DFT results

1. Rb₂K₂Na₄SeS₃ (space group #107): DFT-r2SCAN density 2.581 g/cm³, mean distance to the nearest neighbour 2.982 Å, lattice constant a 6.636 Å, lattice constant c 15.09 Å, mean distance from Se to its 4 nearest neighbours 2.898 Å, mean distance from S to its 4 nearest neighbours 2.812 Å
2. Ir2PdSi2 (space group P4/mbm): DFT-r2SCAN density 13.29 g/cm³, mean distance to the nearest neighbour 2.496 Å, lattice constant a 7.019 Å, lattice constant c 2.776 Å, mean distance from the Ir site to its 13 nearest neighbours 2.726 Å
3. BaAg2HfSe2S2 (space group C2): DFT-PBEsol density 6.146 g/cm³, mean distance to the nearest neighbour 2.551 Å, lattice constant a 9.802 Å, lattice constant b 8.366 Å, lattice constant c 6.581 Å, β of the conventional cell 131.0 °
4. InNiO₂ (space group #12): DFT-r2SCAN density 7.029 g/cm³, mean distance to the nearest neighbour 2.028 Å, mean distance from Ni to its 6 nearest neighbours 1.967 Å
5. NaInTe2 (space group C2): DFT-r2SCAN density 4.913 g/cm³, mean distance to the nearest neighbour 2.903 Å, lattice constant a 7.099 Å, lattice constant b 5.121 Å, lattice constant c 7.478 Å, β of the conventional cell 102.2 °
6. MoVB₄ (space group #71): DFT-r2SCAN density 6.363 g/cm³, mean distance to the nearest neighbour 1.939 Å, lattice constant a 3.024 Å, lattice constant b 5.248 Å, lattice constant c 6.253 Å, mean distance from the Mo site to its 12 nearest neighbours 2.351 Å
7. CdHg₃Se₂STe (space group #8): DFT-r2SCAN density 7.163 g/cm³, mean distance to the nearest neighbour 2.632 Å, lattice constant a 8.795 Å, lattice constant b 8.767 Å, lattice constant c 6.204 Å, β of the conventional cell 90.11 °
8. SrMgAsH (space group P3m1): DFT-r2SCAN density 3.832 g/cm³, mean distance to the nearest neighbour 2.245 Å, lattice constant a 4.387 Å, lattice constant c 4.883 Å, mean distance from the Mg site to its first shell of neighbours 1.924 Å
9. La₂Y₂Ge₂O (space group #139): DFT-r2SCAN density 5.991 g/cm³, mean distance to the nearest neighbour 2.692 Å, lattice constant a 4.572 Å, lattice constant c 16.36 Å, mean distance from the Ge site to its 9 nearest neighbours 3.214 Å
10. Si₃GeO₈ (space group #5): DFT-PBEsol density 2.668 g/cm³, mean distance to the nearest neighbour 1.633 Å, lattice constant a 7.115 Å, lattice constant b 7.110 Å, lattice constant c 7.011 Å, β of the conventional cell 90.26 °
11. Cu₃TaS₄ (space group #215): DFT-r2SCAN density 5.563 g/cm³, mean distance to the nearest neighbour 2.294 Å, lattice constant a 5.304 Å, mean distance from the Ta site to its 4 nearest neighbours 2.310 Å [experimental value: a = 5.514 Å (powder)]
12. PdNiGe2 (space group Pmc21): DFT-r2SCAN density 8.760 g/cm³, mean distance to the nearest neighbour 2.396 Å, lattice constant a 3.505 Å, lattice constant b 6.069 Å, lattice constant c 5.532 Å, mean distance from the Pd site to its 10 nearest neighbours 2.701 Å
13. W₂V₃C₅ (space group #187): DFT-r2SCAN density 9.905 g/cm³, mean distance to the nearest neighbour 2.135 Å, lattice constant a 2.875 Å, lattice constant c 13.60 Å, mean distance from the V site to its 6 nearest neighbours 2.127 Å
14. Mn₂GeS₄ (space group #121): DFT-PBEsol density 3.584 g/cm³, mean distance to the nearest neighbour 2.262 Å, lattice constant a 5.264 Å, lattice constant c 10.39 Å, mean distance from the S site to its 3 nearest neighbours 2.287 Å [experimental value: Mn2GeS4 (orthorhombic, Pnma): density 3.56 g/cm³ (experimental)]
15. YGaCO (space group #186): DFT-r2SCAN density 5.670 g/cm³, mean distance to the nearest neighbour 2.056 Å, lattice constant a 3.472 Å, lattice constant c 10.47 Å, mean distance from the Ga site to its first shell of neighbours 1.920 Å
16. InAl₃S₄ (space group #186): r²SCAN+D3(BJ) density 2.955 g/cm³, mean distance to the nearest neighbour 2.362 Å, lattice constant a 3.629 Å, lattice constant c 31.93 Å, mean distance from the S site to its 3 nearest neighbours 2.362 Å
17. W₂VSe₄Te₂ (space group #156): r²SCAN+rVV10 density 7.993 g/cm³, mean distance to the nearest neighbour 2.584 Å, lattice constant a 3.380 Å, lattice constant c 20.79 Å, mean distance from the V site to its 6 nearest neighbours 2.656 Å
18. CSi₂Ge₃ (space group #44): DFT-r2SCAN density 4.430 g/cm³, mean distance to the nearest neighbour 2.141 Å, lattice constant a 3.681 Å, lattice constant b 11.12 Å, lattice constant c 5.240 Å, mean distance from the C site to its 4 nearest neighbours 2.068 Å
19. CdZnHg₂SeTe₃ (space group #8): DFT-r2SCAN density 6.753 g/cm³, mean distance to the nearest neighbour 2.642 Å, lattice constant a 8.989 Å, lattice constant b 8.987 Å, lattice constant c 6.336 Å, β of the conventional cell 90.29 °
20. Mg₂CdZnS₄ (space group #111): DFT-r2SCAN density 3.272 g/cm³, mean distance to the nearest neighbour 2.403 Å, lattice constant a 5.663 Å, lattice constant c 5.612 Å, mean distance from Mg to its 4 nearest neighbours 2.447 Å, mean distance from Cd to its 4 nearest neighbours 2.532 Å
21. BaAu (space group #194): DFT-r2SCAN density 7.970 g/cm³, mean distance to the nearest neighbour 3.089 Å, lattice constant a 5.383 Å, lattice constant c 5.550 Å, mean distance from the Au site to its 2 nearest neighbours 2.775 Å
22. ZrRh₂Au (space group #123): DFT-r2SCAN density 12.84 g/cm³, mean distance to the nearest neighbour 2.796 Å, lattice constant a 4.098 Å, lattice constant c 3.804 Å, mean distance from the Au site to its 12 nearest neighbours 2.830 Å
23. MgZn₂WP₄ (space group #121): DFT-r2SCAN density 4.494 g/cm³, mean distance to the nearest neighbour 2.351 Å, lattice constant a 5.634 Å, lattice constant c 10.77 Å, mean distance from the P site to its 4 nearest neighbours 2.408 Å
24. KVBr6 (space group F-43m): DFT-r2SCAN density 3.494 g/cm³, mean distance to the nearest neighbour 2.586 Å, lattice constant a 10.27 Å, mean distance from Br to its nearest neighbour 2.437 Å